Formula	Symmetry	Case	Theory	Result	expt.
Mo2RuTe4	P1	neutral Te-on-Mo antisite (site 3 of 4), 28-atom cell	r²SCAN	calculated gap between filled and empty levels 0.000 eV	-
trigonal NbMoN	P3m1	Sn_Nb center, 1 in 9	LDA	density of states within about 0.4 eV of the Fermi level 0.620 states/eV per atom	-
rutile titanium(IV) oxide	-	-	LDA	volume 10 Å³/atom	volume 10.38 Å³/atom (diffraction)
monoclinic Pd3Te2Se2	Cm	-	SevenNet-0 (machine-learned potential)	highest zone-centre vibration of the computed cell 157.7 cm⁻¹; energy of mixing from Pd3Te4 and Pd3Se4 in the C2/m structure -8.299 meV/atom	-
tetragonal Cu4CrFeSn2S8	I-4m2	-	N12	density of states within about 0.4 eV of the Fermi level 0.392 states/eV per atom; spin polarisation near the Fermi level 10.43 %; largest spin moment on one atom 3.272 μB	-
CaMnGe2O7	C2	Cl substituting for O (site 2 of 4), 1 in 21	r2SCAN+rVV10	net spin moment of the cell 10 μB; largest spin moment on one atom 3.299 μB	-
monoclinic BaCaMg	C2/m	Na_Ca center, 1 in 12	SevenNet-0 (machine-learned potential)	substitution energy 0.1 eV	-
double perovskite Ba2InSbO6	-	Ta_Sb center, 1 in 4	r²SCAN	calculated widest gap near the Fermi level 2.368 eV; calculated gap between filled and empty levels 2.368 eV	-